DFT results

crystal & space group & theory & incompressibility [GPa] & experiment \\
\hline
NaNbSeS & P63mc & r2SCAN+rVV10 & 78 & - \\
BiMg₂ScO₆ & R3 & GGA-PBEsol & 143 & - \\
GeB₃₁CN₃₁ & R3m & r²SCAN & 379 & - \\
La2MgRe3 & P63/mmc & r²SCAN & 128 & - \\
In₅Te₄Se₄ & P2/m & r2SCAN+rVV10 & 31 & - \\
SbSiTe₃ & R3̄ & r2SCAN+rVV10 & 25 & - \\
VSiO(PO₄)₂ & P1̄ & r²SCAN & 28 & - \\
Sc₃Ni & Pnma & r²SCAN & 69 & - \\
V₂Ga₂C & P6₃/mmc & r²SCAN & 155 & - \\
Ba4GeP4 & P-43n & r2SCAN+rVV10 & 45 & - \\
NaTi₃Ru₂IrAlBi & I4̄m2 & r²SCAN & 85 & - \\
Sc₂Zr₆N₇ & Fm3̄m & r²SCAN & 227 & - \\
KSr4P2I3 & R-3m & r²SCAN & 27 & - \\
AuCu3-type ScIn₃ & - & r²SCAN & 65 & - \\
NaBa₂La₅Zn₁₆Al₈ & P4/mmm & r2SCAN+rVV10 & 41 & - \\
LiTaW₃S₈ & P6₃/mmc & r²SCAN & 54 & - \\
Mn₂Au₃ & P4₁32 & r²SCAN & 121 & - \\
tetragonal BaMoO₄ & - & r²SCAN & 63 & bulk modulus 56 GPa (scheelite, high-pressure synchrotron powder X-ray diffraction) \\
Ni₂Pt₃ & I4/mmm & r²SCAN & 240 & - \\
Sr₃PtBi₂ & Pnma & r2SCAN+rVV10 & 39 & - \\
LiAuAl & F4̄3m & r²SCAN & 68 & - \\
TlHf9TaO21 & P-1 & r²SCAN & 149 & - \\
Tl₂TaV₅O₁₆ & Pm & r²SCAN & 25 & - \\
CdMnTe₂ & P4̄m2 & r2SCAN+rVV10 & 42 & Cd0.5Mn0.5Te (alloy, zincblende, F-43m): bulk modulus 40 GPa (ultrasonic) \\
MgBe₂Cl₆ & Fdd2 & r²SCAN & 10 & - \\
NaInGeSe₄ & P1 & r2SCAN+rVV10 & 22 & - \\
BaFe₈CoSi₄ & I4/mcm & r²SCAN & 96 & - \\
Y₂WN₂ & P4/nmm & r²SCAN & 190 & - \\
Mg₄Mo₆O₁₅ & Fmm2 & r²SCAN & 142 & - \\
PtCu₃ & I4₁32 & r²SCAN & 187 & - \\
BaNiP₂O₇ & P2₁/c & r2SCAN+U & 66 & - \\
RuTaO₅ & P2/m & r²SCAN & 189 & - \\